First-principles data

PBE0@PBE gives germanium on the silicon site in ordered ZnSn0.5Si0.5O3 (P21/c, monoclinic) (1 in every 4 substituted) a calculated largest gap near EF of 4.546 eV and a calculated energy separation between the highest filled and lowest empty states of 4.546 eV.
Experiment gives undoped SiO2 (phase not stated) a band gap of 8.95 eV. r²SCAN gives a neutral missing silicon atom (site 1 of 2) in SiO2 (silicon dioxide) (P213, cubic) (simulation box of 24 atoms) a calculated largest gap near EF of 4.180 eV and a calculated energy separation between the highest filled and lowest empty states of 0.000 eV.
HSE gives a neutral missing magnesium atom in MgSn2SSe2 (P-3m1, trigonal) (simulation box of 24 atoms) a calculated largest gap near EF of 0.638 eV and a calculated energy separation between the highest filled and lowest empty states of 0.638 eV.
HSE gives ordered TiPtGe0.5Si0.5 (R3m, rhombohedral) (biaxially strained by -0.8% in the (0001) plane ({111} in cubic notation)) a calculated largest gap near EF of 1.625 eV and a calculated energy separation between the highest filled and lowest empty states of 1.625 eV.
PBE0 predicts that Li8TiO6 (P63cm, hexagonal) has a calculated largest gap near EF of 6.664 eV and a calculated energy separation between the highest filled and lowest empty states of 6.664 eV.
As measured, undoped BaSi2 (Pnma) has a band gap of 1.24 eV (diffuse reflectance). WC predicts that gallium on the silicon site (site 1 of 3) in orthorhombic barium disilicide (Pnma, orthorhombic) (1 in every 16 substituted) has a calculated largest gap near EF of 0.441 eV and a calculated energy separation between the highest filled and lowest empty states of 0.000 eV.
HSE gives Mo3WS5Se3 (P3m1) a calculated largest gap near EF of 1.149 eV and a calculated energy separation between the highest filled and lowest empty states of 1.149 eV.
GGA-PBEsol predicts that TaNbO5 (Pmc21, orthorhombic) has a calculated largest gap near EF of 2.675 eV and a calculated energy separation between the highest filled and lowest empty states of 2.675 eV.
TASK predicts that Ga3YN4 (P-43m, cubic) has a calculated largest gap near EF of 2.452 eV and a calculated energy separation between the highest filled and lowest empty states of 2.452 eV.
r²SCAN gives K2PO3F (dipotassium monofluorophosphate) (Pnma, orthorhombic) a calculated largest gap near EF of 5.354 eV and a calculated energy separation between the highest filled and lowest empty states of 5.354 eV.
PBE0@PBE predicts that NaOH (sodium hydroxide) (Pbcm, orthorhombic) has a calculated largest gap near EF of 6.057 eV and a calculated energy separation between the highest filled and lowest empty states of 6.057 eV.
HSE predicts that LuTaO4 (lutetium tantalate) (P2/c, monoclinic) has a calculated largest gap near EF of 5.933 eV and a calculated energy separation between the highest filled and lowest empty states of 5.933 eV.